Calculated properties

| compound | space group | system | functional | remark | result | observed |
|---|---|---|---|---|---|---|
| Co$_{2}$ZnC | Fm$\bar{3}$m, no. 225 | - | DFT (PBEsol) | without LO-TO splitting | highest optical phonon frequency at Γ 318 cm-1 | - |
| MgFe$_{2}$O$_{4}$ | Cmcm, no. 63 | - | vdW-DF-C09 | - | volume 9.4 A^3/atom | MgFe2O4 (P4122): volume = 9.98 Å³/atom (diffraction) |
| Zn$_{3}$STe$_{2}$ | P$\bar{3}$m1, no. 164 | - | DFT (PBEsol) | - | electronic density of states near the Fermi level (within about 0.2 eV) 0.353 states/eV per atom | - |
| Fe$_{3}$Co$_{2}$Pt | P4/mmm, no. 123 | - | MACE-MPA-0 (machine-learned potential) | - | volume 12.5 A^3/atom | - |
| K5Cl4I | P4/mmm | - | PBE0@PBE | - | calculated VBM–CBM gap 5.54 eV | - |
| CaMgPI | R3m | - | MACE-MPA-0+D3(BJ) (machine-learned potential) | - | incompressibility 48 GPa | - |
| Sn$_{3}$S$_{2}$Se | P$\bar{3}$m1, no. 164 | under +3.6% shear between [0001] and [1$\bar{1}$00] | MACE-MPA-0 (machine-learned potential) | - | strain energy 3.571 meV atom⁻¹; shear stress σ$_{s}$ 1.232 GPa | - |
| HfSi$_{2}$O$_{6}$ | C222, no. 21 | - | DFT (PBE) | - | frequency of the lowest Γ-point optical mode (negative values denote imaginary frequencies) -57.63 cm-1; orientationally averaged electronic relative permittivity ε$_{r}$,∞ 2.489 | - |